In experiments on TiPtSn (F-43m), a = 6.16 Å (diffraction). r2SCAN+D4 gives half-Heusler TiPtSn a lattice constant a of 6.174 Å.

Experiment gives KNO3 (Pnma) a = 5.41 Å (oP20, on the paper's own axes). HSE06+D3 predicts that niter (KNO3) has a lattice constant a of 6.308 Å, a lattice constant b of 5.385 Å and a lattice constant c of 9.095 Å.